DFT results

Measurements on TiZn3 (Pm-3m) find a volume of 15.20 Å³/atom (diffraction).
Task: estimate the PBE result for L12 TiZn3 (Pm-3m).
Answer: volume per atom 15.1 Å3/atom

Q: What does PW91 give for antiperovskite Cr3GaN (Pm-3m)?
A: The electronic DOS in a window of about ±0.2 eV centered on the Fermi energy is 0.987 states/eV per atom.

Task: estimate the PBE+U result for Co2SiO5 (Cmc2_1).
Answer: highest spin moment of any atom 2.880 Bohr magnetons

Task: estimate the r²SCAN result for Li2TiMoO6 (P4/mmm) (at a pressure of 5 GPa) (remark: doubtful).
Answer: electronic DOS in a window of about ±0.2 eV centered on the Fermi energy 0.042 states/eV per atom

In experiments on NiMnSb (F-43m), the ordered moment is 3.79 μB (for Mn, 15 K, polarized neutron scattering).
Task: estimate the PBEsol+SOC result for half-Heusler NiMnSb (F-43m).
Answer: electronic DOS in a window of about ±0.2 eV centered on the Fermi energy 0.241 states/eV per atom, Fermi velocity averaged over the Fermi surface 8.137 10⁵ m/s and highest spin moment of any atom 3.559 Bohr magnetons

Task: estimate the EAM (force field) result for dhcp Pd (remark: without LO-TO splitting).
Answer: top zone-centre optical mode 210 cm^-1

In experiments on CuBr (F-43m), the hole mass is 1.4 m_e.
Q: What does GFN1-xTB (tight binding) give for rock-salt CuBr (remark: doubtful)?
A: The m_h* (harmonic average over directions) is 1.703 m0.

In experiments on unstrained TiO2 (rutile, P42/mnm), the smallest direct gap is 3.2 eV.
Task: estimate the GW (G0W0@PBE) result for rutile (TiO2) (+1% axial strain in the [100] direction).
Answer: calculated direct gap E_g,dir 3.269 eV

Q: What does r2SCAN+SOC give for Cd2PdIn (F-43m)?
A: The electronic DOS in a window of about ±0.2 eV centered on the Fermi energy is 0.230 states/eV per atom and the Fermi velocity averaged over the Fermi surface is 12.92 10⁵ m/s.

Task: estimate the PET-OMat-S (machine-learned potential) result for Li4MoO4 (I4/m) (remark: without LO-TO splitting).
Answer: top zone-centre optical mode 716 cm^-1

Q: What does HSEsol give for ordered Ge0.875Si0.125 (P3m1)?
A: The calculated direct gap E_g,dir is 0.632 eV.

Task: estimate the LDA result for Ga4Al2Sb2PN3 (Pm) (+0.8% axial strain in the [001] direction).
Answer: calculated band gap E_g 0.00 eV